First-principles data

Calculations on a free-standing 2D crystal of cadmium tin oxide CdSn₅O₆ in Pmm2, #25 (N = 2 layers) with PBE+D3(BJ) yield a calculated minimum direct band gap of 0.497 eV.
When WSSe (alloy, P63/mmc) is measured, the optical gap is 1.77 eV (1 layer, micro-photoluminescence peak). Calculations on a sheet of WSSe in R3m (2 layers) with PBE+D3(BJ) yield a calculated minimum direct band gap of 1.271 eV.
With HSE03, we obtain for the aluminum bismuth oxide AlBiO₃ in R3̄, #148 a calculated minimum direct band gap of 4.329 eV.
With HSEsol, we obtain for Sb4SeTe5 in P2/m a calculated minimum direct band gap of 0.266 eV.